Calculated properties

Fe₂PtAl₃ (P4/mmm) | r2SCAN | volume: 12 Å³/atom
C49 zirconium disilicide, 10 GPa | SevenNet-l3i5 (machine-learned potential) | volume: 16 Å³/atom; vs expt.: ZrSi2 (Cmcm) at ambient pressure: volume = 16.71 Å³/atom (diffraction)
K₂BaMnV₂O₈ (P3̄m1) | r2SCAN | volume: 15 Å³/atom; vs expt.: volume = 15.02 Å³/atom (293 K, diffraction)
Pd₃Se₄ (Fd3̄m) | r2SCAN | volume: 21 Å³/atom
Ga7N5P2 (I-4m2) | PBEsol | volume: 14 Å³/atom
TlNbF₈ (Amm2) | PBEsol | volume: 14 Å³/atom
Ag₄CuIn₃ (P3m1) | PBEsol | volume: 18 Å³/atom
D022 vanadium trialuminide | PBEsol | volume: 14 Å³/atom
anti-ReO3 tricopper nitride, -0.8% biaxial strain parallel to (110) | r2SCAN | volume: 13 Å³/atom; vs expt.: unstrained Cu3N (Pm-3m): volume = 13.87 Å³/atom (diffraction)
C14H8S6 (P21/c), at 2 GPa | r²SCAN+D4 | volume: 12 Å³/atom; vs expt.: C14H8S6 (P21/c) at ambient pressure: volume = 13.42 Å³/atom (298 K, diffraction)
C₃H₁₂AlN (R3m), 1 GPa | optB88-vdW | volume: 9 Å³/atom
ordered Ga₀.₂₅Al₀.₇₅As₀.₅P₀.₅ (Pm) | r2SCAN | volume: 22 Å³/atom
ordered Li₀.₅Na₀.₅BiTe₂ (P2/m) | r2SCAN | volume: 31 Å³/atom
MnNiSb₂ (P3̄m1) | r2SCAN (remark: not the ground state) | volume: 19 Å³/atom
ordered Ta₁.₇₅Nb₀.₂₅C (Pm) | HSEsol | volume: 14 Å³/atom
CoNiAl₂ (I4/mmm) | PBEsol | volume: 12 Å³/atom
MnIr₂Al₃ (P4/mmm), -3.6% biaxial strain parallel to (110) | PBEsol | volume: 12 Å³/atom
wolframite indium orthotantalate (P2/c) | WC | volume: 12 Å³/atom; vs expt.: volume = 11.98 Å³/atom (diffraction)
Hf₄MnRu (Pmmn) | r2SCAN | volume: 18 Å³/atom
Li₂ZnGeTe₄ (I4̄2m) | SevenNet-l3i5 (machine-learned potential) | volume: 30 Å³/atom
HfPdAuAl (F4̄3m) | MS-PBEl | volume: 17 Å³/atom
PtCo3Ni (R3m), -0.75% uniaxial strain along [010] | HSE06 | volume: 13 Å³/atom
W (Im-3m), -0.5% uniaxial strain along [110] | TM | volume: 16 Å³/atom; vs expt.: unstrained W (Im-3m): volume = 15.85 Å³/atom (298 K, diffraction)
In₂GeSTe₂ (P3m1) | PBEsol | volume: 26 Å³/atom